Within r2SCAN, Dy2TeS2 [P-3m1] is found to have an atomic volume of 26.4 Å3/atom.

Within r2SCAN+rVV10, RbCoMn3O8 [R-3m] is found to have an atomic volume of 14.3 Å3/atom.

AlCaOP [P4/nmm, tetragonal] was studied in r2SCAN, where its atomic volume equals 20.8 Å3/atom.

Within r2SCAN, AsFeK [P4/nmm, tetragonal] is found to have an atomic volume of 23.0 Å3/atom.

AgNaS [Fddd, orthorhombic] was studied in r2SCAN, where its atomic volume equals 23.1 Å3/atom.

Within r2SCAN+U, MnP2O7 [Pa-3] is found to have an atomic volume of 12.2 Å3/atom.

Within r2SCAN+rVV10, AuBiS₂ [P3₁21, trigonal] is found to have an atomic volume of 24.4 Å3/atom.

C₂CaTc₂ [Fddd, orthorhombic] was studied in r2SCAN, where its atomic volume equals 13.7 Å3/atom.

Within r2SCAN+rVV10, BaF₆Hf [Cmme, orthorhombic] is found to have an atomic volume of 14.5 Å3/atom.

Within r2SCAN, Bi₂Mn₄N [I4₁/amd, tetragonal] is found to have an atomic volume of 21.3 Å3/atom.

Within PBEsol, double perovskite La₂LiO₆Ru is found to have an atomic volume of 12.1 Å3/atom. As measured, it has a volume of 12.20 Å³/atom (diffraction).

Bi₅K₃O₁₂ [Pm, monoclinic] was studied in r2SCAN, where its atomic volume equals 15.3 Å3/atom.

AgAs₂Sm [Pnma, orthorhombic] was studied in r2SCAN, where its atomic volume equals 21.3 Å3/atom.

Ca2MnTcO6 [P21/m] was studied in r2SCAN+U, where its atomic volume equals 11.1 Å3/atom.

F₇MnSi [P2₁, monoclinic] was studied in r2SCAN+U+rVV10, where its atomic volume equals 12.8 Å3/atom.

Cr₄Mn₅Sn₂ [R3̄m, rhombohedral] was studied in PBEsol, where its atomic volume equals 12.2 Å3/atom.

Within r2SCAN, Be₂N₃P [Imm2, orthorhombic] is found to have an atomic volume of 7.8 Å3/atom.

Within r2SCAN+rVV10, Tl3CdSbO5 [P1] is found to have an atomic volume of 18.8 Å3/atom.

B₂HfIrOs₄Ta₂ [P4/mbm, tetragonal] was studied in PBE, where its atomic volume equals 14.0 Å3/atom.

Within r2SCAN, Co₈S₇ [Amm2, orthorhombic] is found to have an atomic volume of 18.3 Å3/atom.

HfLaN₂ [P4/nmm, tetragonal] was studied in r2SCAN, where its atomic volume equals 16.4 Å3/atom.

BaTi2P2 [I4/mmm] was studied in r2SCAN, where its atomic volume equals 22.2 Å3/atom.

tetragonal O₃PbTi was studied in HSE06, where its atomic volume equals 13.6 Å3/atom. Experimentally, it has a volume of 12.66 Å³/atom (90 K, diffraction).

Zr2Be3Si [P-6m2] was studied in r2SCAN, where its atomic volume equals 14.0 Å3/atom.

ILa₃O₄ [P4/mmm, tetragonal] was studied in r2SCAN+rVV10, where its atomic volume equals 20.6 Å3/atom.

Within r2SCAN+U+rVV10, LiMnRuBr6 [C2] is found to have an atomic volume of 26.0 Å3/atom.

Within r2SCAN, KPSZn₂ [I4mm, tetragonal] is found to have an atomic volume of 21.8 Å3/atom.

Within r2SCAN, Cs₂O₁₁P₄ [P1, triclinic] is found to have an atomic volume of 18.3 Å3/atom.

Within r2SCAN, TlSbSe2 [P21/c] is found to have an atomic volume of 29.8 Å3/atom. In the lab, TlSbSe2 (Cmmm) shows a volume of 28.21 Å³/atom (diffraction).

Within r2SCAN, CrO₄Se [P2₁/m, monoclinic] is found to have an atomic volume of 13.2 Å3/atom.

Within HSE06, CuLuOSe [P4/nmm, tetragonal] is found to have an atomic volume of 16.0 Å3/atom.

Within r2SCAN+rVV10, Ra3As2S8 [P21/c] is found to have an atomic volume of 28.1 Å3/atom.